{"formula": "rhombohedral barium metatitanate", "sg": "#160", "xc": "DFT-r2SCAN", "bulk modulus B0 [GPa]": 115, "experimental value": "bulk modulus 124 GPa (rhombohedral perovskite, 175 K, high-pressure neutron powder diffraction)"}
{"formula": "orthorhombic lanthanum gallium oxide", "sg": "#62", "xc": "DFT-r2SCAN", "magnetic moment per atom [μB per atom]": 0.00}
{"formula": "cubic BeB4 (beryllium tetraboride)", "sg": "#229", "xc": "DFT-r2SCAN", "heat of formation [eV atom⁻¹]": 1.03, "experimental value": "BeB4 (phase not stated): formation enthalpy -20.8 kcal/mol (298 K)"}
{"formula": "rhombohedral rhenium carbide (Re2C)", "sg": "#160", "xc": "vdW-DF-cx", "volume [Å³/atom]": 11.5}
{"formula": "KBa3Ca12Nb16O48", "sg": "Fm-3", "case": "wavelength: 633, thickness: 10", "xc": "DFT-r2SCAN", "a*": 70, "b* (yellowness/blueness)": 27, "chroma in the L*a*b* color space": 75, "fraction of incident solar radiation absorbed by a flat surface [%]": 40, "visible light transmission (VLT) at 10 nm film thickness [%]": 98, "width of the hyperbolic energy window [eV]": 0.00}
{"formula": "(SF3)(BF4)", "sg": "I23", "xc": "DFT-HSE06", "calculated direct band gap [eV]": 7.87}
{"formula": "tetragonal hafnium molybdenum nitride (HfMoN)", "sg": "#129", "case": "(0 0 1)-oriented surface", "xc": "DFT-r2SCAN", "WF [eV]": 2.95}
{"formula": "L10 MnIr", "xc": "DFT-r2SCAN", "maximum magnetic moment on an individual atom [μB]": 3.43, "magnetic polarization J [T]": 0.00, "Fermi-level spin polarization magnitude [%]": 0.00, "energy of the lowest non-ferromagnetic order relative to the ferromagnetic state [meV per magnetic atom]": -183}
{"formula": "trigonal hafnium molybdenum sulfide (Hf3Mo4S14)", "sg": "#149", "xc": "r2SCAN+rVV10", "magnetic moment per atom [μB per atom]": 0.00}
{"formula": "T2-MgAl2C2", "xc": "r2SCANh", "volume [Å³/atom]": 11.3, "experimental value": "volume 11.49 Å³/atom (298 K, diffraction)"}
{"formula": "orthorhombic Cu2SO4 (dicopper sulfate)", "sg": "#70", "case": "temperature: 300", "xc": "Boltzmann equation in r2SCAN+U", "average frequency-normalised phonon broadening at 300 K from r2SCAN+U Boltzmann transport calculations [%]": 18.27}
{"formula": "rhombohedral germanium(II) telluride", "case": "temperature: 300, bands: hse06, carriers: holes, doping: 19", "xc": "r2SCAN's bands fitted to HSE06's (with spin-orbit coupling)", "energy gap Eg of the band structure used, at the HSE06+SOC level [eV]": 0.61}
{"formula": "monoclinic mercury tungsten oxide (Hg3WO4)", "sg": "#15", "case": "temperature: 600, bands: hse06, carriers: holes, doping: 19", "xc": "perturbation theory (r2SCAN+U)", "electronic dielectric constant supplied to AMSET": 7.2}
{"formula": "CsInI2", "sg": "Pnma", "xc": "r2SCAN+rVV10", "volume [Å³/atom]": 46.3}
{"formula": "Al3Ti4Ta2NbO20", "sg": "C2/m", "xc": "DFT-r2SCAN", "volume [Å³/atom]": 11.8}
{"formula": "monoclinic hafnium copper gallium antimonide (Hf10CuGa2Sb5)", "sg": "#8", "case": "(0 0 1)-oriented surface", "xc": "r2SCAN+rVV10", "surface energy σ [J/m²]": 1.64}
{"formula": "anatase hafnium(IV) oxide", "xc": "a calculation of effective masses (r2SCAN on HSE06's structure, without spin-orbit coupling)", "splitting between the spin-up and spin-down valence band maxima [eV]": 0.00}
{"formula": "triclinic mercury molybdenum oxide (Hg2Mo2O7)", "sg": "#2", "xc": "DFT-r2SCAN", "magnetic moment per atom [μB per atom]": 0.00}
{"formula": "Rb4Cu2HgO4", "sg": "C2/m", "xc": "r2SCAN+U", "heat of formation [eV atom⁻¹]": -1.12}
{"formula": "tetragonal scandium tantalum nitride (Sc4TaN5)", "sg": "#87", "xc": "DFT-r2SCAN", "bulk modulus B0 [GPa]": 242}
{"formula": "trigonal lithium zinc molybdenum oxide (Li2Zn2Mo2O9)", "sg": "#165", "xc": "Meep, on r2SCAN with the gap of HSE06", "flat-lens zone efficiency η under 365 nm illumination [%]": 87}
{"formula": "trigonal BiCdTeI3", "sg": "#156", "xc": "DFT-r2SCAN", "rigidity modulus [GPa]": 7, "elastic modulus (E) [GPa]": 17}
{"formula": "rhombohedral MgSb2Te4", "sg": "#166", "xc": "r2SCAN+rVV10", "volume [Å³/atom]": 31.2}
{"formula": "monoclinic sodium bismuth oxide (NaBiO2)", "sg": "#15", "xc": "r2SCAN+rVV10", "heat of formation [eV atom⁻¹]": -1.52}
{"formula": "orthorhombic titanium niobium oxide (TiNbO4)", "sg": "#30", "case": "double counting: following, bands: r2scan, kelvin: 600, wavelength: 633", "xc": "r2SCAN+DMFT at 600 K with no U on the anions, paramagnetic, at long wavelengths", "long-wavelength refractive index from DMFT": 2.62}
{"formula": "calcite-type scandium orthoborate", "sg": "#167", "xc": "G0W0@r2SCAN, with spin-orbit coupling where it matters, at 300 K", "hole DOS effective mass (G0W0) [m_0]": 14.57}
{"formula": "orthorhombic intermetallic ScCoAl2", "sg": "#63", "xc": "DFT-r2SCAN", "magnetic moment per atom [μB per atom]": 0.00}
{"formula": "Bi2O2Te", "sg": "P-3m1", "xc": "DFT-r2SCAN", "bulk modulus B0 [GPa]": 86}
{"formula": "Ho2O2(SO4)", "sg": "C2/c", "xc": "DFT-r2SCAN", "remark": "4f moments left out", "magnetic moment per atom [μB per atom]": 0.00}
{"formula": "orthorhombic calcium platinum gold oxide (CaPt2AuO6)", "sg": "#65", "xc": "Ziman's formula (on r2SCAN's electron-phonon coupling, with PBEsol's spin-orbit correction)", "temperature coefficient of the phonon-limited resistivity at 300 K (r2SCAN, with any spin-orbit correction) [% per K]": 0.403}
{"formula": "cubic IrB (iridium monoboride)", "sg": "#216", "xc": "HSE06+D3", "volume [Å³/atom]": 12.4}
{"formula": "LiTaO3", "sg": "R-3c", "xc": "r2SCAN+rVV10", "bulk modulus B0 [GPa]": 170, "experimental value": "LiTaO3 (R3c): bulk modulus 125.9 GPa (single crystal, 298 K, constant E, Reuss value from measured single-crystal elastic constants)"}